{"formula": "Al3Pt2", "sg": "P-3m1", "xc": "DFT (LDA)", "ΔE_f [eV atom⁻¹]": -1.02, "lab value": "formation enthalpy = -475 kJ/mol (quoted from the de Boer and Pretorius compilations)"}